Compound & Symmetry & Case & Theory & Remark & Result & measured \\
\hline
Ca2ScSbO6 & I4/m & - & PBEsol & doubtful & hole mass (harmonic mean over directions) 2.012 m_e & - \\
GaGe2InTe5 & P3m1 & - & rev-vdW-DF2 & - & formation energy -0.15 eV/atom & - \\
MgAuGa & P-62m & -1% biaxial strain in the (11-20) plane & r²SCAN & - & lattice constant a 7.320 Å; lattice constant c 3.352 Å; density 9.233 g/cm³; mean distance to the nearest neighbour 2.701 Å; shortest distance from Mg to its first shell of neighbours 2.795 Å; longest distance from Mg to its first shell of neighbours 3.352 Å & unstrained MgAuGa (P-62m): a = 7.368, c = 3.374 Å (296 K, X-ray diffraction) \\
VNb2TaO8 & P2/m & - & PBE & - & formation energy -2.55 eV/atom & - \\